Calculated properties

| formula | symmetry | case | functional | remark | result | lab value |
|---|---|---|---|---|---|---|
| cubic In4Pt | Im-3m | - | HSEsol | - | mean atomic volume 24 Å3/atom | - |
| cubic palladium silicide | Fm-3m | - | vdW-DF3-opt1 | - | lowest ω_opt(Γ) (< 0 if imaginary) 187.2 cm⁻¹ | - |
| Ti3Ir2PdZnIn2 | Amm2 | - | MACE-MPA-0 (machine-learned potential) | - | G_H 46.46 GPa; Young's modulus (Voigt–Reuss–Hill average) 125.3 GPa; Poisson's ratio (Voigt–Reuss–Hill average) 0.349; polycrystalline longitudinal sound velocity 4.405 km/s; v_t (polycrystal) 2.121 km/s; Debye characteristic temperature from elastic data 278.2 K | - |
| trigonal Pt3Ti2S4Se6 | P3m1 | at 4 GPa | r2SCAN+D3(BJ) | - | unit-cell parameter a 3.580 angstrom; lattice constant c 25.69 angstrom; density 7.471 g/cm³; ⟨d_NN⟩ 2.457 angstrom; distance from selenium to the closest atom in its first coordination shell 2.466 angstrom; longest Se bond length in the first coordination shell 2.572 angstrom | - |
| orthorhombic MnMg2PN4 | Fmm2 | - | DFT (PBEsol) | - | unit-cell parameter a 6.323 angstrom; unit-cell edge length b 6.323 angstrom; lattice constant c 8.807 angstrom; density 3.595 g/cm³; ⟨d_NN⟩ 1.800 angstrom | - |
| monoclinic Pt6Sr2Si | C2/m | - | HISS | - | calculated band gap E_g 0.0 eV | - |
| tetragonal Bi2MgSr2BaO | I4mm | - | MACE-MPA-0 (machine-learned potential) | - | formation energy -1.2 eV per atom | - |
| tetragonal SnPt6Cr | P4/mmm | on the lattice of CrRh6Sn | MS1 | - | calculated band gap E_g 0.0 eV | - |
| tetragonal Ga2CaTe4 | P-42m | - | PET-MAD-S 1.6 (machine-learned potential) | - | formation energy -0.7 eV per atom | - |
| tetragonal IrFe3 | P4/mmm | - | RPA@PBEsol | doubtful: it includes the strain energy of another functional's geometry | formation energy -0.1 eV per atom | - |
| Ag | Im-3m | - | r2SCAN meta-GGA | - | mean atomic volume 17 Å3/atom | Ag (Fm-3m): volume 17.05 Å³/atom (293 K, diffraction) |
| Zr2WAu | P4/mmm | - | r2SCAN meta-GGA | - | Debye characteristic temperature from elastic data 241.2 K | - |